First-principles data

According to DFT (r2SCAN), Zr5TcZn4 (P4/mmm) has a crystal density of 7.41 g cm⁻³, a decomposition energy (negative if stable) of -2 meV per atom, an E$_{coh}$ of 4.43 eV per atom and a DOS at E$_{F}$ of 0.33 per eV per atom.

At the GW (G₀W₀@r2SCAN) level, orthorhombic MgGeN2 (Pna21) (start: r²SCAN) shows a calculated energy band gap of 4.64 eV. When MgGeN2 (Pna21) is measured, the band gap is 4.28 eV (film, optical transmittance).

At the DFT (r2SCAN) level, a (11$\bar{2}$0) slab of Cu1 Sb3 Ti5 (P6$_{3}$/mcm) shows a γ$_{surf}$ of 1.44 J/m2.

At the DFT (r2SCAN) level, B6 Rh12 Sr1 (R$\bar{3}$m) shows a volume per atom of 12.7 Å^3/atom.

At the r2SCAN+rVV10 level, BiGeTe3 (R-3) shows a volume per atom of 33.9 Å^3/atom.

According to DFT (r2SCAN), a (11$\bar{2}$0) slab of As2 Ca3 P1 (P$\bar{6}$2m) has a γ$_{surf}$ of 0.78 J/m2.

At the r2SCAN+DMFT at 600 K with a fixed double counting, paramagnetic level, V-phase Ti$_{4}$Ni$_{4}$Si$_{7}$ shows a gap in the paramagnetic DMFT spectral function of 0.0 eV, a DFT+DMFT mass enhancement factor of 1.14, a Sommerfeld coefficient γ per formula unit from DMFT of 15.5 mJ/(mol K²), a largest instantaneous local magnetic moment along one axis from DMFT of 1.61 μB and a largest long-lived local moment of the paramagnet along a single axis from dynamical mean-field theory of 0.11 μB.

According to r2SCAN+U, Mo1 O6 V3 (Pna2$_{1}$) has a ΔH$_{f}$ of -2.29 eV per atom.